* Sn₂Ge₂Te₇Se (P1): PET-MAD-S 1.6 (machine-learned potential) polycrystalline shear wave velocity 1.307 km s⁻¹, Debye temperature from elastic constants 132.0 K
* Pb₂SnSSe₂ (P3̄m1), (101̄0)-plane biaxial strain: +1%: HISS calculated direct gap E_g,dir 0.541 eV, energy difference ΔE with respect to the unstrained lattice 1.633 meV atom⁻¹, mean in-plane normal stress in the tension-positive convention 0.945 GPa
* BeCd₃Se₂Te₂ (Pmm2): HSE12s (remark: without LO-TO splitting) ω_max(Γ) 448 cm⁻¹
* Ti₂AgNiAl₂ (P6̄m2): HSE06 hybrid DFT (remark: doubtful: it includes the strain energy of another functional's geometry) enthalpy of formation -0.28 eV/atom
* AgAlSnTe₃S (P1): DFT (PBEsol) enthalpy of formation -0.30 eV/atom
* CaZn₃Au₄ (P4/mmm): HSE06 hybrid DFT density of electronic states g(E) within roughly 0.2 eV on either side of the Fermi level 0.253 states/eV per atom
* AlAsSiS (P3m1): PBEsol+D3 calculated energy band gap 0.96 eV
* YSc2AlN4 (R3m): DFT (PBEsol) wavenumber of the lowest-lying optical phonon at the Brillouin zone centre (negative if imaginary) 122.2 cm⁻¹, direction-averaged lattice contribution to the thermal conductivity at 300 K 8.807 W m⁻¹ K⁻¹, κ_L perpendicular to c at 300 K 9.178 W m⁻¹ K⁻¹, lattice thermal conductivity parallel to c (300 K) 8.066 W m⁻¹ K⁻¹, κ_l,avg (300 K, no isotope scattering) 8.809 W m⁻¹ K⁻¹
* K2SnPbF6 (Pm): EV93 ε_∞ (isotropic average) 2.508, long-wavelength refractive index n_∞ averaged over polarisation directions 1.584
* HgZn₂Te₃ (Imm2): DFT (PBEsol) bulk modulus B 47 GPa
* Ca3ZnO4 (Pm): DFT (PBEsol) calculated direct gap E_g,dir 2.212 eV
* hafnium disulfide (Pnma): DFT (PBEsol) wavenumber of the lowest-lying optical phonon at the Brillouin zone centre (negative if imaginary) 52.78 cm⁻¹
* YGeTe₃ (P3̄1m): HSE06+D3(BJ) calculated direct gap E_g,dir 1.274 eV, harmonic mean of the directional hole effective masses 0.381 m_e
* Au₅SiP (P4/mmm): r2SCAN meta-GGA density 13.94 g/cc, average nearest-neighbour interatomic distance 2.688 angstrom, lattice parameter a 4.262 angstrom, length of lattice vector c 6.848 angstrom, average first-shell bond length around the Au site 2.892 angstrom
* Ta₂Te (P4/nmm): vdW-DF3-opt2 enthalpy of formation -0.20 eV/atom
* TiRuIrIn (F4̄3m): DFT (PBEsol) bulk modulus B 227 GPa
* fluorite-type PtIn₂, uniaxial [110] strain of +2.25%: rVV10 wavenumber of the lowest-lying optical phonon at the Brillouin zone centre (negative if imaginary) 115.9 cm⁻¹
* RbLiZnF₆ (P312), +1.5% [0001] uniaxial strain, lateral dimensions fixed: r2SCAN meta-GGA (remark: doubtful: the average over energy may be far from the value at the Fermi level itself, and can even change the other way) density of electronic states g(E) within roughly 0.2 eV on either side of the Fermi level 1.145 states/eV per atom
* Ni₃Cu₂Pt (C2/m): AM05 (remark: doubtful: it includes the strain energy of another functional's geometry) E_mix (ref. NiPt and NiCu, both R3̄m) -1.817 meV atom⁻¹
* Zr₂Cu₃In₂ (R3̄m): HSE06 hybrid DFT volume 18.6 Å³/atom
* TaPt (P4/mmm): DFT-LDA bulk modulus B 288 GPa
* NiSnF₆ (R3̄), P = 5 GPa: r2SCAN meta-GGA (remark: without LO-TO splitting) ω_max(Γ) 621 cm⁻¹
* YInW2O8 (P-3m1): DFT (PBEsol) ε_∞ (isotropic average) 3.394, long-wavelength refractive index n_∞ averaged over polarisation directions 1.842, Δn (n_e − n_o) -0.081
* magnesium iodide (R3̄m): PET-MAD-S 1.6+D3(BJ) (machine-learned potential) volume 33.9 Å³/atom [lab value: MgI2 (P-3m1): volume = 34.18 Å³/atom (150 K, diffraction)]